Calculated properties

## Cu2O in Pn-3m, +1.5% biaxial strain in the (001) plane
PBEsol results
ρ_calc: 6.252 g/cm^3
average distance from each atom to its closest neighbor: 1.835 Å
minimum distance from O to its nearest neighbors: 1.835 Å
maximum distance from O to its first-shell neighbors: 1.835 Å
ε⊥ (normal to the (001) plane): -2.673 %
lab value: unstrained Cu2O (cubic, Pn-3m): density 6 g/cm³

## rocksalt potassium bromide in Fm-3m
PBEsol results
ρ_calc: 2.804 g/cm^3
average distance from each atom to its closest neighbor: 3.278 Å
lattice constant a: 6.556 Å
mean distance d_avg of the 6 nearest atoms from the Br site: 3.278 Å
lab value: density 2.75 g/cm³ (cubic, specific gravity), a = 6.585 Å (rock-salt)

## tetragonal LuNi2Ga2 in I4/mmm
r²SCAN results
ρ_calc: 9.194 g/cm^3
average distance from each atom to its closest neighbor: 2.483 Å
lattice constant a: 3.948 Å
mean distance d_avg of the 5 nearest atoms from the Ga site: 2.370 Å

## rocksalt scandium(III) nitride in Fm-3m
PBEsol results
ρ_calc: 4.396 g/cm^3
average distance from each atom to its closest neighbor: 2.233 Å
lattice constant a: 4.466 Å
average nearest-neighbor distance around Sc (CN = 6): 2.233 Å
lab value: density 4.21 g/cm³ (cubic, theoretical density), a = 4.505 Å (NaCl type)

## NaSnSi in P4/nmm
PBEsol results
ρ_calc: 3.598 g/cm^3
average distance from each atom to its closest neighbor: 2.850 Å
lattice constant a: 4.774 Å
c-axis lattice parameter: 6.875 Å
mean distance d_avg of the 4 nearest atoms from the Sn site: 2.783 Å

## CsCl-type CaPd in Pm-3m
PBEsol results
ρ_calc: 5.836 g/cm^3
average distance from each atom to its closest neighbor: 3.003 Å
lattice constant a: 3.467 Å
mean distance d_avg of the 8 nearest atoms from the Ca site: 3.003 Å
lab value: a = 3.518 Å (cP2)

## layered LiRhO2
PBEsol results
ρ_calc: 6.325 g/cm^3
average distance from each atom to its closest neighbor: 2.079 Å
lattice constant a: 3.047 Å
c-axis lattice parameter: 13.89 Å
mean distance d_avg of the 6 nearest atoms from the Li site: 2.166 Å
lab value: a = 3.018, c = 14.2 Å (powder)

## rhombohedral LiCoSe2 in R-3m
PBEsol results
ρ_calc: 5.675 g/cm^3
average distance from each atom to its closest neighbor: 2.465 Å
lattice constant a: 3.548 Å
c-axis lattice parameter: 18.02 Å
mean distance d_avg of the 6 nearest atoms from the Se site: 2.551 Å

## antifluorite Li2S in Fm-3m
PBEsol results
ρ_calc: 1.688 g/cm^3
average distance from each atom to its closest neighbor: 2.449 Å
lattice constant a: 5.655 Å
mean distance d_avg of the 8 nearest atoms from the S site: 2.449 Å
lab value: density 1.7 g/cm³, a = 5.708 Å (antifluorite)

## rocksalt potassium hydride
PBEsol results
ρ_calc: 1.536 g/cm^3
average distance from each atom to its closest neighbor: 2.788 Å
lattice constant a: 5.576 Å
mean distance d_avg of the 6 nearest atoms from the K site: 2.788 Å
lab value: density 1.43 g/cm³ (298 K), a = 5.71 Å (powder, 300 K)

## InBP2 in R-3m
PBEsol results
ρ_calc: 5.094 g/cm^3
average distance from each atom to its closest neighbor: 2.364 Å
lattice constant a: 3.093 Å
c-axis lattice parameter: 22.14 Å
mean distance d_avg of the 6 nearest atoms from the B site: 2.121 Å

## zincblende zinc monosulfide, (001)-plane biaxial strain: +1.2%
PBEsol results
ρ_calc: 4.187 g/cm^3
average distance from each atom to its closest neighbor: 2.324 Å
minimum distance from S to its nearest neighbors: 2.324 Å
maximum distance from S to its first-shell neighbors: 2.324 Å
lab value: unstrained ZnS (sphalerite, F-43m): density 4.04 g/cm³ (CVD material)

## half-Heusler LuPdSb in F-43m
PBEsol results
ρ_calc: 10.04 g/cm^3
average distance from each atom to its closest neighbor: 2.787 Å
lattice constant a: 6.436 Å
mean distance d_avg of the 8 nearest atoms from the Pd site: 2.787 Å
lab value: a = 6.452 Å (polycrystal, powder X-ray diffraction)

## rocksalt lead monotelluride
PBEsol results
ρ_calc: 8.313 g/cm^3
average distance from each atom to its closest neighbor: 3.222 Å
lattice constant a: 6.443 Å
mean distance d_avg of the 6 nearest atoms from the Pb site: 3.222 Å
lab value: density 8.2379 g/cm³ (single crystal, 303.2 K), a = 6.452 Å (300 K)

## alpha-elemental magnesium
PBEsol results
ρ_calc: 1.794 g/cm^3
average distance from each atom to its closest neighbor: 3.149 Å
lattice constant a: 3.189 Å
c-axis lattice parameter: 5.108 Å
mean distance d_avg of the 12 nearest atoms from the Mg site: 3.169 Å
lab value: density 1.7 g/cm³ (hexagonal), a = 3.2, c = 5.2 Å

## orthorhombic titanium trialuminide (TiAl3) in Cmmm
PBEsol results
ρ_calc: 3.364 g/cm^3
average distance from each atom to its closest neighbor: 2.730 Å
lattice constant a: 5.460 Å
b: 8.197 Å
c-axis lattice parameter: 2.841 Å
mean distance d_avg of the 12 nearest atoms from the Ti site: 2.824 Å
lab value: TiAl3 (I4/mmm): density 3.3 g/cm³

## MgCd2S3 in I-4m2
PBEsol results
ρ_calc: 3.981 g/cm^3
average distance from each atom to its closest neighbor: 2.486 Å
lattice constant a: 4.092 Å
c-axis lattice parameter: 17.20 Å
mean distance d_avg of the 4 nearest atoms from the S site: 2.499 Å

## zinc-blende BP in F-43m, -2.4% biaxial strain in the (001) plane
PBEsol results
ρ_calc: 3.114 g/cm^3
average distance from each atom to its closest neighbor: 1.935 Å
minimum distance from B to its nearest neighbors: 1.935 Å
maximum distance from B to its first-shell neighbors: 1.935 Å
ε⊥ (normal to the (001) plane): 1.132 %
lab value: unstrained BP (cubic, F-43m): density 2.97 g/cm³

## cubic HfRh3 in Pm-3m
PBEsol results
ρ_calc: 13.70 g/cm^3
average distance from each atom to its closest neighbor: 2.754 Å
lattice constant a: 3.895 Å
mean distance d_avg of the 12 nearest atoms from the Rh site: 2.754 Å
lab value: a = 3.916 Å (Cu3Au type)

## hexagonal ZrWAlC in P63mc
PBEsol results
ρ_calc: 8.878 g/cm^3
average distance from each atom to its closest neighbor: 2.321 Å
lattice constant a: 3.115 Å
c-axis lattice parameter: 13.98 Å
mean distance d_avg of the 3 nearest atoms from the Zr site: 2.247 Å

## tetragonal HfZr2C3 in I4/mmm
PBEsol results
ρ_calc: 8.745 g/cm^3
average distance from each atom to its closest neighbor: 2.314 Å
lattice constant a: 3.288 Å
c-axis lattice parameter: 13.95 Å
mean distance d_avg of the 6 nearest atoms from the Zr site: 2.327 Å

## CsCl-type ruthenium monoaluminide, (001)-plane biaxial strain: +1.6%
PBEsol results
ρ_calc: 7.933 g/cm^3
average distance from each atom to its closest neighbor: 2.592 Å
minimum distance from Al to its nearest neighbors: 2.592 Å
maximum distance from Al to its first-shell neighbors: 2.592 Å
ε⊥ (normal to the (001) plane): -1.513 %
lab value: unstrained RuAl (CsCl type (B2), Pm-3m): density 7.87 g/cm³ (theoretical density)

## tetragonal LaNi2Ge2 in I4/mmm
PBEsol results
ρ_calc: 7.900 g/cm^3
average distance from each atom to its closest neighbor: 2.533 Å
lattice constant a: 4.157 Å
c-axis lattice parameter: 9.771 Å
mean distance d_avg of the 5 nearest atoms from the Ge site: 2.418 Å
lab value: a = 4.186, c = 9.904 Å (ThCr2Si2-type body-centred tetragonal, 300 K, powder XRD)

## cubic LiPd2Sn in Fm-3m
PBEsol results
ρ_calc: 9.191 g/cm^3
average distance from each atom to its closest neighbor: 2.708 Å
lattice constant a: 6.254 Å
mean distance d_avg of the 8 nearest atoms from the Li site: 2.708 Å
lab value: a = 6.264 Å (diffraction)

## cubic Sr3Ag in Pm-3m
PBEsol results
ρ_calc: 4.044 g/cm^3
average distance from each atom to its closest neighbor: 3.776 Å
lattice constant a: 5.340 Å
average nearest-neighbor distance around Sr (CN = 12): 3.776 Å
average nearest-neighbor distance around Ag (CN = 12): 3.776 Å

## A15 V3Sb in Pm-3n
PBEsol results
ρ_calc: 7.891 g/cm^3
average distance from each atom to its closest neighbor: 2.507 Å
lattice constant a: 4.871 Å
mean distance d_avg of the 12 nearest atoms from the Sb site: 2.723 Å
lab value: a = 4.941 Å (A15)

## K2Te in Fm-3m
PBEsol results
ρ_calc: 2.607 g/cm^3
average distance from each atom to its closest neighbor: 3.492 Å
lattice constant a: 8.064 Å
mean distance d_avg of the 4 nearest atoms from the K site: 3.492 Å
lab value: density 2.51 g/cm³ (fluorite, X-ray), a = 8.168 Å (antifluorite)

## ZnO in F-43m, +1.2% uniaxial strain along [110]
PBEsol results
ρ_calc: 5.720 g/cm^3
average distance from each atom to its closest neighbor: 1.972 Å
minimum distance from O to its nearest neighbors: 1.972 Å
maximum distance from O to its first-shell neighbors: 1.973 Å
mean strain normal to the load axis: -0.460 %
lab value: unstrained ZnO (phase not stated): density 5606 kg/m³ (hexagonal)

## HfZrNb2N4 in Cmmm
PBEsol results
ρ_calc: 9.614 g/cm^3
average distance from each atom to its closest neighbor: 2.216 Å
lattice constant a: 6.292 Å
b: 8.912 Å
c-axis lattice parameter: 3.151 Å
mean distance d_avg of the 6 nearest atoms from the Nb site: 2.227 Å

## collapsed tetragonal CaFe2As2 in I4/mmm
PBEsol results
ρ_calc: 6.341 g/cm^3
average distance from each atom to its closest neighbor: 2.448 Å
average nearest-neighbor distance around Ca (CN = 16): 3.167 Å

## YNiSb in F-43m, +1.2% biaxial strain in the (001) plane
PBEsol results
ρ_calc: 7.123 g/cm^3
average distance from each atom to its closest neighbor: 2.732 Å
minimum distance from Ni to its nearest neighbors: 2.732 Å
maximum distance from Ni to its first-shell neighbors: 2.732 Å
ε⊥ (normal to the (001) plane): -0.528 %

## rhombohedral AlCu in R-3m
PBEsol results
ρ_calc: 5.642 g/cm^3
average distance from each atom to its closest neighbor: 2.582 Å
lattice constant a: 2.748 Å
c-axis lattice parameter: 12.22 Å
mean distance d_avg of the 12 nearest atoms from the Al site: 2.665 Å
lab value: AlCu (η, C2/m): density 5.31 g/cm³